## Cd2Si2P3Sb (C2), keeping the Cd2Si2P3As lattice
HISS results
calculated minimum direct band gap: 1.573 eV

## monoclinic SiAs, pressurized to 6 GPa
DD-PBE0 results
calculated minimum direct band gap: 0.734 eV
expt.: SiAs (C2/m) at ambient pressure: band gap 1.45 eV (powder, diffuse reflectance)

## Cd5SSe3Te (R3m)
PBE0+SOC results
calculated minimum direct band gap: 1.121 eV

## K4Ta3NbO12 (Im-3m)
HSE06 results
calculated minimum direct band gap: 3.373 eV

## LiIrO2 (R-3m)
PBEsol results
calculated minimum direct band gap: 1.797 eV

## Al5P3As2 (Cm)
LDA results
calculated minimum direct band gap: 1.701 eV

## In4AlSb5 (I-4m2), +0.75% shear strain between [110] and [001]
HSE06 results
calculated minimum direct band gap: 0.596 eV

## BaCaCdS3 (Cmcm)
HSE06 results
calculated minimum direct band gap: 3.386 eV